First-principles data

1. ordered W0.25Mo0.75Fe2 in P3m1, neutral V_Mo (next to 12 Fe, 3 Mo and 1 W), 36 atoms per supercell, pure elements as reference: r2SCAN energy of formation 3.41 eV
2. Rb2SrCaAs2 in P-4m2: HSE06 theoretical largest energy gap near the Fermi level 1.730 eV, theoretical energy of the lowest unoccupied state relative to the highest occupied state 1.730 eV
3. Pd2SnTe3Se3 in Cm, neutral V_Se (next to 2 Pd and 1 Sn), supercell size: 27 atoms: AM05 average DOS within approximately ±0.4 eV of the Fermi level 0.472 states/eV per atom
4. ordered Sr0.25Ca0.75PdP in Pmm2: HISS volume 20.4 Å³/atom
5. Hf5In in P4/mmm, (1 1 0) facet, 8.8 Å thin film: PBEsol vacuum work function 4.02 eV
6. Ti3Pd4In2 in P-3m1, (10-10) facet, 7.7 Å thin film: MS-B86bl net magnetic moment μ 0.21 μB per atom
7. V2Ir3Zn in P4/mmm, (1 1 0) facet, 7.9 Å thin film: HSE06 average DOS within approximately ±0.2 eV of the Fermi level 0.706 states/eV per atom
8. Sr2Pd6CuAg3 in P-6m2: PBEsol formation energy from the elements -0.32 eV/atom
9. Cd3S2Se in Cc, (0 1 0) facet, 10.9 Å thin film: PBEsol electron affinity 4.53 eV
10. Bi2CuO4 in I4/mmm, (1 0 0) facet, 7.8 Å thin film: HSE06 vacuum work function 5.33 eV; vs experiment: Bi2CuO4 (P4/ncc): work function = 5.79 eV (film, UPS secondary-electron cutoff)
11. HfPtSe2Te2 in P-3m1, neutral Se-on-Hf antisite, 24-atom cell, from the pure elements: r2SCAN (remark: doubtful: it includes the strain energy of another functional's geometry) energy of formation 4.18 eV
12. Pb6SnSe2Te5 in I4mm, As_Te (site 1 of 5), 10% As doping: r2SCAN (remark: doubtful) net μ_spin per cell 0.456 Bohr magnetons, largest on-site spin moment 0.259 Bohr magnetons
13. Hf6PtIn2 in P-62m, neutral V_In, 27 atoms per supercell, pure elements as reference: PBEsol energy of formation 2.72 eV
14. Ti3TaAl4 in C2/m, Ga_Al (site 1 of 2), sublattice concentration 1/16: TM (remark: doubtful: the cell isn't fully relaxed) substitution energy -0.24 eV
15. ordered Cd0.5Hg0.5S in I-42d, In_Cd, sublattice concentration 1/8: PBEsol substitution energy 0.36 eV
16. GaP in R-3m: PET-MAD-S 1.6 (machine-learned potential) volume 20.3 Å³/atom; vs experiment: GaP (F-43m): volume = 20.24 Å³/atom (diffraction)
17. Mg2YCu9 in R-3m: OFR2 formation energy from the elements -0.17 eV/atom
18. La2Pt3PdSn2 in P3m1, (11-20) surface, 6.9 Å film: PBEsol vacuum work function 3.67 eV
19. BaMg2Au in R3m, (11-20) facet, 9.6 Å thin film: PET-OMAD-S (machine-learned potential) E_surf 0.52 J/m^2
20. Pd8As2P in C2/m, (1 0 0) facet, 6.7 Å thin film: r2SCAN average DOS within approximately ±0.2 eV of the Fermi level 0.415 states/eV per atom
21. V5S8 in C2/m: r2SCAN+rVV10 largest on-site spin moment 1.876 Bohr magnetons; vs experiment: ordered moment = 1.5 μB (for V, neutron diffraction)
22. Ti3MoRu2 in P4/mmm, (1 0 1) facet, 11.6 Å thin film: r2SCAN+SOC average DOS within approximately ±0.2 eV of the Fermi level 0.606 states/eV per atom
23. InBiSb2Ga2Te9 in Cm: LDA (remark: doubtful: the average over energy may be far from the value at the Fermi level itself, and can even change the other way) average DOS within approximately ±0.4 eV of the Fermi level 0.375 states/eV per atom
24. Ni2CuSb in Fm-3m, neutral Cu_Ni, supercell size: 32 atoms: r2SCAN mean outward displacement of first-shell atoms from the defect site 0.025 angstrom, maximum host-atom displacement 0.050 angstrom
25. Al2CO in I-42d, neutral H_i, supercell size: 32 atoms: PBEsol theoretical largest energy gap near the Fermi level 1.730 eV, theoretical energy of the lowest unoccupied state relative to the highest occupied state 0.000 eV
26. BaNb2O6 in C2/m, (1 1 0) facet, 10.8 Å thin film: r2SCAN electron affinity 2.63 eV
27. ordered Ge0.6875Si0.3125 in P3m1: HSE06 theoretical largest energy gap near the Fermi level 0.684 eV, theoretical energy of the lowest unoccupied state relative to the highest occupied state 0.684 eV
28. Y2AuSi2 in P4/mbm: r2SCAN+rVV10 (remark: doubtful: it includes the strain energy of another functional's geometry) formation energy from the elements -0.88 eV/atom
29. ScCo4Sb2 in P42/mnm, (1 0 0) facet, 10.9 Å thin film: PBEsol average DOS within approximately ±0.2 eV of the Fermi level 1.235 states/eV per atom, spin polarization ratio near the Fermi energy -46.49 %, largest on-site spin moment 1.790 Bohr magnetons
30. HfTa2Nb5N8 in P1, neutral V_N (site 1 of 8), supercell size: 32 atoms: HSE06 average DOS within approximately ±0.4 eV of the Fermi level 0.195 states/eV per atom
31. Ga4P3Sb in Cm, (010) surface, 5.9 Å film: HSE06 electron affinity 4.71 eV
32. Si2N2O in Cmc21, Co substituting for Si, 1 in 16: r2SCAN+rVV10 net μ_spin per cell 5 Bohr magnetons, largest on-site spin moment 2.969 Bohr magnetons